First-principles data

Co1 Cu4 (P-1) by EAM (force field) -> incompressibility 131 GPa
Ge1 Pd1 Pt1 Si1 (Pm) by PET-OMAD-S (machine-learned potential) -> incompressibility 159 GPa
lead sulphate (Pmn2_1) by SevenNet-l3i5 (machine-learned potential) -> incompressibility 29 GPa [measured: PbSO4 (Pnma): bulk modulus 59 GPa (synchrotron X-ray diffraction in a diamond anvil cell)]
AlMoN2 (R-3m) by PET-OMAD-S (machine-learned potential) -> incompressibility 310 GPa
O7 Se1 Zn4 (F-43m), in the unit cell of Zn4TeO7 by PET-MAD-S 1.6 (machine-learned potential) -> incompressibility 98 GPa
Co3 Fe4 Mn1 (Im-3m) by PET-OMat-S (machine-learned potential) -> incompressibility 195 GPa
Al2 N1 P1 (P-4m2), in the unit cell of Ga2NP by DFT-PBE -> incompressibility 96 GPa
Cu3Au-type Pt3Sn by DFT-PBE -> incompressibility 199 GPa
Fe1 Mn2 Ni9 (P4/mmm) by MEAM (force field) -> incompressibility 179 GPa
niningerite (magnesium sulphide) by PET-MAD-S 1.6 (machine-learned potential) -> incompressibility 82 GPa [measured: bulk modulus 78.9 GPa (powder, high-pressure equation of state)]
ordered Mg0.5Zn0.5Se (P3m1) by DFT-PBE -> incompressibility 50 GPa
ZrCuPb (P63/mmc) by PET-OMat-S (machine-learned potential) -> incompressibility 96 GPa
Al3P2As (I-4m2) by PET-OMat-S (machine-learned potential) -> incompressibility 77 GPa
ordered Ge0.125Si0.875 (P-43m) by DFT (r2SCAN) -> incompressibility 94 GPa
ordered Hg0.5Zn0.5Se0.5Te0.5 (R3m) by PET-MAD-S 1.6 (machine-learned potential) -> incompressibility 47 GPa
Cd2Bi2Te5 (P-3m1) by DFT (LDA) -> incompressibility 30 GPa
titanium orthosilicate (F-43m) by LDA+U -> incompressibility 115 GPa
As2 B1 In1 (P-4m2) by PBE+D3(BJ) -> incompressibility 76 GPa
ordered Cd0.75Zn0.25Se0.75Te0.25 (P3m1) by PET-OMAD-S (machine-learned potential) -> incompressibility 50 GPa
Al2 As3 In1 (P3m1), in the unit cell of InAl2Sb3 by MACE-MPA-0 (machine-learned potential) -> incompressibility 17 GPa
ScGaZnO4 (Imma) by SevenNet-0 (machine-learned potential) -> incompressibility 150 GPa
Ag1 Cl2 Li1 (P3m1) by DFT-PBE -> incompressibility 24 GPa
vanadium dibromide (P-3m1) by PBE+D3(BJ) (remark: not the ground state) -> incompressibility 25 GPa [measured: bulk modulus 23.9 GPa]
ordered Ge0.875Sn0.125 (Pmn2_1) by DFT-PBEsol -> incompressibility 63 GPa
ordered Al2BiAs0.5Sb0.5 (P-42m) by DFT-PBEsol -> incompressibility 52 GPa
Al3 As2 P1 (P3m1) by GFN1-xTB (tight binding) -> incompressibility 68 GPa
Pd8PI (P-4) by PET-MAD-S 1.6 (machine-learned potential) -> incompressibility 120 GPa
Al2TaNbO8 (Cm) by WC -> incompressibility 185 GPa
ordered In0.75Ga0.25Se (P3m1) by PBE+D3(BJ) -> incompressibility 28 GPa
Fe1 O6 Sr2 Ti1 (Fm-3m), in the unit cell of Sr2RuFeO6 by DFT-PBEsol (remark: doubtful) -> incompressibility 154 GPa
TiSi (P63/mmc) by DFT-PBEsol -> incompressibility 115 GPa
TiPtSi (F-43m), on the lattice of TiNiSi by PET-OMat-S (machine-learned potential) -> incompressibility 336 GPa